palladium diselenide (001) (Pa-3, #205), thickness t = 6.2 Å by r²SCAN -> EA 5.22 eV; vs lab value: PdSe2 (Pbca): electron affinity 4.35 eV (nanostructure, 10.5 nm thick nanosheet)
Li2 S2 Si1 Te2 Zn1 (C2, #5) by r²SCAN -> formation energy per atom -0.87 eV per atom
α-NiMoO4 (C2/m) by WC -> largest on-site spin moment 1.549 Bohr magnetons; vs lab value: ordered moment 1.62 μB (for Ni, 1.5 K, neutron powder diffraction)
Ag1 As1 O4 Zn1 (I-4, #82) by TASK -> average electron effective mass 0.40 m_e
Nb1 W1 (Amm2, #38) by r²SCAN (remark: doubtful) -> density of states N(E) averaged over approximately E_F ± 0.2 eV 0.725 states/eV per atom
Al4 In1 Sr2 Zn3 (P-4m2, #115) by r2SCAN+SOC -> density of states N(E) averaged over approximately E_F ± 0.4 eV 0.304 states/eV per atom
Cu4 Pt3 (C2/m, #12) by r²SCAN -> V/N 13.2 Å^3/atom
P2 Sb1 Sn4 (10-11) (R-3m, #166), thickness t = 10.5 Å by SG4 -> work function Φ 4.43 eV
B6C (R-3m), Zn substituting for B (next to 1 C), 1 in 48 by SCAN+rVV10 (remark: doubtful: it includes the strain energy of another functional's geometry) -> substitution energy 3.85 eV
As1 Pd14 Zn1 (Amm2, #38), neutral palladium vacancy (site 6 of 7), 32 atoms per supercell, pure elements as reference by PET-OMAD-S (machine-learned potential) -> formation energy 1.07 eV
Ca2 Fe2 Ge2 N1 (010) (C2/m, #12), thickness t = 9.8 Å by WC -> density of states N(E) averaged over approximately E_F ± 0.2 eV 0.711 states/eV per atom
Ba1 Ga2 Ir1 Pt1 (P4/nmm, #129), neutral platinum-on-iridium antisite, 30-atom supercell by r2SCAN+SOC -> density of states N(E) averaged over approximately E_F ± 0.4 eV 0.427 states/eV per atom
Sn2 Sr1 Te3 (Pmc2_1, #26), neutral tellurium-on-tin antisite (6-fold site), 24-atom supercell by r²SCAN -> mean outward relaxation of the nearest neighbours around the defect 0.073 Å, largest host-atom relaxation distance 0.255 Å
Ag3 Al8 Ir2 Ni2 Pt1 (Amm2, #38) by GGA-PBEsol -> density of states N(E) averaged over approximately E_F ± 0.4 eV 0.308 states/eV per atom, enthalpy of mixing ΔH_mix from the I4mm end members IrPt2NiAl4 and IrAg2NiAl4 -8.808 meV per atom
Hf3 N8 Sc4 Ta1 (R-3m, #166), molybdenum atom occupying a hafnium lattice site, substituted fraction x = 1/6 by MACE-MPA-0 (machine-learned potential) -> substitution energy 3.09 eV
Sc6MgZnO2 (Fm-3m) by GGA-PBEsol -> bulk modulus B_0 100 GPa
Al5 Ta1 Ti4 (P2/m, #10), neutral tantalum-on-titanium antisite (next to 8 Al and 4 Ti), 30 atoms per supercell, pure elements as reference by MACE-MPA-0 (machine-learned potential) -> formation energy 0.28 eV
Li2CoSnS4 (Pc), Sb substituting for Co, 1 in 4 by MACE-MPA-0 (machine-learned potential) -> substitution energy 0.49 eV
In6 Ir4 Sr1 (001) (I-42m, #121), thickness t = 5.0 Å by PET-OMat-S (machine-learned potential) -> surface formation energy 1.13 J m-2
S1 Se1 Sn1 (C2/c, #15) by DFT-LDA (remark: doubtful) -> directionally averaged hole effective mass (harmonic mean) 1.476 m_e
Li3TeF (Pm-3m) by DFT-LDA -> longitudinal sound velocity v_l (polycrystalline) 4.885 km s⁻¹, aggregate shear-wave velocity V_S 2.973 km s⁻¹, elastic Debye temperature θ_D 406.9 K
ordered RbMg0.5Cd0.5F3 (110) (Fm-3m, #225), thickness t = 11.9 Å by r2SCAN+D3(BJ)-ATM -> E_vac − E_VBM 7.26 eV
TaMnPt2 (I4/mmm), Hf substituting for Ta, 1 in 9 by HSE -> density of states N(E) averaged over approximately E_F ± 0.4 eV 0.396 states/eV per atom, spin polarization near the Fermi level -40.50 %, net magnetic moment of the simulation cell (spin only) 30.7 Bohr magnetons, largest on-site spin moment 3.949 Bohr magnetons
Au1 Ca3 Pd8 (R3m, #160), copper atom occupying a gold lattice site, substituted fraction x = 1/4 by SG4 -> density of states N(E) averaged over approximately E_F ± 0.4 eV 0.556 states/eV per atom